Ge2S2TeSe, sheet by DFT-r2SCAN → DOS within ~0.2 eV of EF 0.279 states/eV per atom
GaN, +0.75% (0001) biaxial strain by GFN1-xTB (tight binding) (remark: without LO-TO splitting) → ω_max(Γ) 458 1/cm [observed: unstrained GaN (P63mc): highest zone-centre phonon 692 cm⁻¹ (300 K, inelastic x-ray scattering)]
ordered PtNiGe0.5Si1.5 [Pm] by DFT-PBEsol → DOS within ~0.2 eV of EF 0.275 states/eV per atom
Cu3Co [Fm-3m] by DFT (LDA) → net magnetic moment μ 0.23 Bohr magnetons per atom
NbLaO4 [P-4m2], under 4 GPa by DFT-PBEsol → V/N 12.0 Å^3/atom [observed: NbLaO4 (C2/c) at ambient pressure: volume 13.85 Å³/atom (diffraction)]
ordered Al0.75In0.25N [Pm-3m], under 9 GPa by DFT (LDA) → a-axis length 4.176 Å, density ρ 5.739 g/cm³, average nearest-neighbour interatomic distance 2.088 Å, shortest Al–neighbor distance in the first coordination shell 2.088 Å, longest Al–X distance (X = first-shell neighbor) 2.088 Å, dilatation ΔV/V -3.328 %
TiCoSi [P-62m], +0.75% uniaxial strain along [0001] by PET-OMat-S (machine-learned potential) → V/N 13.0 Å^3/atom
SnGeCO [P3m1] by DFT-PBEsol (remark: doubtful) → DOS within ~0.2 eV of EF 0.067 states/eV per atom
NiZrGe2Si2 [C2] by PET-OMat-S (machine-learned potential) → lowest Γ-point phonon frequency excluding acoustic modes (imaginary reported as negative) -34.42 1/cm
WNbSe3Te [P3m1] by LAK → DOS within ~0.2 eV of EF 0.504 states/eV per atom
WP2 [I4/mmm] by PBE+D3(BJ) → formation energy from the elements -0.14 eV per atom
LuCs3Br6 [Fm-3m], under 1 GPa by PET-OMAD-S (machine-learned potential) → V/N 41.1 Å^3/atom
KMnGaF6 [Imma] by PBE+U → net magnetic moment μ 0.00 Bohr magnetons per atom
defect chalcopyrite CdGa2Se4 [I-4], +4.5% biaxial strain in the (001) plane, other dimensions held by DFT-r2SCAN → orientationally averaged effective hole mass (harmonic average) 0.501 m_e, E(ε) − E(0) 23.95 meV atom⁻¹, average of the two in-plane principal stresses (tension taken as positive) 2.979 GPa
GaSc3O6 [R3] by r2SCAN+D3(BJ)-ATM → orientationally averaged effective hole mass (harmonic average) 1.401 m_e
ordered PtGe0.25Si0.75 [R3], at the lattice parameters of Co4GeSi3 by PW91 → calculated bandgap 0.00 eV
ordered In0.25Ga0.5Al0.25Sb [Cm], uniaxially strained by +0.5% along [100] by MACE-MPA-0 (machine-learned potential) → V/N 31.4 Å^3/atom
MoSeTe [R3m] by LDA (VWN) → effective mass of electrons 0.49 m_e
Ag [Im-3m] by DFT-PBEsol → V/N 16.8 Å^3/atom [observed: Ag (Fm-3m): volume 17.06 Å³/atom (diffraction)]
Cr2CN [R-3m], ferromagnetic order by DFT-PBE → formation energy from the elements -0.12 eV per atom
Ge2N2O [Imm2], +3% uniaxial strain along [010], other dimensions held by DFT-PBE → average nearest-neighbour interatomic distance 1.815 Å, shortest Ge–neighbor distance in the first coordination shell 1.792 Å, longest Ge–X distance (X = first-shell neighbor) 1.875 Å
BiSe3 [P4/mmm] by PBE+D3(BJ) → compression modulus 65 GPa
TiSi5C5Sn [P3m1] by rev-vdW-DF2 → calculated bandgap 0.00 eV
Ga2PAs [P3m1], +1.5% biaxial strain in the (0001) plane by DFT-r2SCAN → calculated bandgap 1.22 eV [observed: unstrained Ga2PAs (alloy, F-43m): band gap 2.0 eV (300 K)]
NbTi2CAs2 [P3m1] by SevenNet-l3i5 (machine-learned potential) → elastic constant C44 79.79 GPa, VRH Poisson's ratio 0.329, speed of sound (longitudinal, polycrystalline) 5.830 km/s, shear sound speed (polycrystalline) 2.944 km/s, Debye temperature derived from elastic moduli 397.9 K
Ag2Sc [I4/mmm], uniaxially strained by +1.5% along [110] by PET-OMat-S (machine-learned potential) (remark: without LO-TO splitting) → ω_max(Γ) 203 1/cm
IrRu2NbO8 [Cmm2] by DFT (LDA) → V/N 10.6 Å^3/atom
TaWZrC3 [P3m1] by PET-OMAD-S (machine-learned potential) → formation energy from the elements -0.55 eV per atom
ordered Ga0.5Al0.5As [P3m1], under biaxial strain of +4.5% in the (0001) plane, other dimensions fixed by HSE06@PBE → calculated direct band gap 0.862 eV
ZrPtS4 [P2/m] by DFT (LDA) (remark: doubtful: it includes the strain energy of another functional's geometry) → formation energy from the elements -1.07 eV per atom
Rb2CsScF6 [I4/m], +2.4% biaxial strain in the (110) plane, other dimensions held by DFT-r2SCAN (remark: doubtful) → orientationally averaged effective hole mass (harmonic average) 4.441 m_e
Zr2BiKO6 [Pmm2] by PBE0@PBE → calculated bandgap 5.49 eV